Computed values

According to r²SCAN+rVV10, AgVP2Se6 [P1] has a maximum IR mode intensity of 390 km/mol per formula unit, a volume-normalised total infrared band strength of 6.45 km/mol per Å³, a fraction of the total IR intensity in the strongest line of 26 % and a maximum zone-center phonon frequency without the nonanalytic correction of 498 cm-1. When AgVP2Se6 (C2) is measured, the highest zone-centre phonon is 511 cm⁻¹ (295 K, Raman scattering).

According to r²SCAN+rVV10, scheelite-type CaZnF4 has a maximum IR mode intensity of 419 km/mol per formula unit, a volume-normalised total infrared band strength of 19.40 km/mol per Å³, a fraction of the total IR intensity in the strongest line of 29 % and a maximum zone-center phonon frequency without the nonanalytic correction of 484 cm-1. As measured, CaZnF4 (I41/a) has a highest zone-centre phonon of 474 cm⁻¹ (scheelite, single crystal, 300 K, Raman scattering).